Relaxed structures from a DFT study of Cl on O's site in GeO2 (P3121)

They can include metastable forms and reference structures, such as a clean host or a free molecule. Learned potentials proposed many of the starting structures, and made any amorphous part.

A periodic cell (ClGe24O47, net moment 1 μB), relaxed in HSE06:
72
Lattice="-4.9875 -8.6387 0 -9.9751 0 0 0 0 -11.3487" pbc="T T T"
Ge -8.682 -6.294 -11.346
Ge -3.688 -6.22 -11.339
O -9.362 -4.763 -10.866
O -4.33 -4.647 -10.919
O -1.746 -0.384 -10.852
O -6.843 -0.183 -10.942
O -8.758 -7.365 -9.969
O -11.352 -3.008 -10.012
O -6.097 -2.583 -10.005
O -13.739 -7.171 -9.874
Ge -5.226 -4.009 -9.589
Ge -12.705 -8.519 -9.451
Ge -10.307 -4.285 -9.481
Ge -7.688 -8.636 -9.439
Cl -6.958 -5.158 -9.117
O -3.705 -1.329 -8.952
O -8.738 -1.198 -8.957
O -11.277 -5.598 -8.902
O -6.686 -8.316 -8.058
O -11.627 -8.205 -8.121
O -4.269 -3.887 -8.149
O -9.335 -3.791 -8.13
Ge -3.604 -2.371 -7.565
Ge -8.63 -2.295 -7.608
Ge -5.856 -6.857 -7.454
Ge -11.033 -6.672 -7.548
O -9.366 -6.869 -7.107
O -6.989 -2.575 -7.104
O -1.993 -2.682 -7.016
O -4.301 -7.358 -6.74
O -9.456 -1.737 -6.188
O -4.495 -1.729 -6.219
O -6.825 -6.218 -6.089
O -11.854 -6.072 -6.132
Ge -8.501 -6.325 -5.689
Ge -11.083 -2.019 -5.665
Ge -6.133 -1.994 -5.704
Ge -13.465 -6.382 -5.549
O -9.125 -4.788 -5.15
O -4.193 -4.831 -5.168
O -1.716 -0.479 -5.158
O -6.744 -0.477 -5.115
O -6.258 -3.118 -4.382
O -8.771 -7.408 -4.344
O -11.186 -3.102 -4.309
O -13.577 -7.29 -4.069
Ge -10.161 -4.412 -3.804
Ge -5.222 -4.398 -3.829
Ge -2.741 -0.05 -3.824
Ge -7.691 -0.086 -3.708
O -3.754 -1.388 -3.388
O -11.207 -5.701 -3.291
O -6.24 -5.692 -3.281
O -8.78 -1.358 -3.258
O -6.779 -8.277 -2.42
O -9.206 -3.982 -2.404
O -4.29 -3.927 -2.429
O -11.677 -8.329 -2.337
Ge -3.661 -2.377 -1.966
Ge -11.158 -6.726 -1.885
Ge -6.173 -6.737 -1.893
Ge -8.654 -2.425 -1.886
O -2.041 -2.61 -1.396
O -6.999 -2.547 -1.367
O -9.536 -6.979 -1.339
O -4.569 -6.988 -1.274
O -4.495 -1.549 -0.677
O -12.051 -5.981 -0.584
O -7.067 -6.036 -0.579
O -9.515 -1.777 -0.523
Ge -6.135 -1.673 -0.137
Ge -1.195 -1.942 -0.032
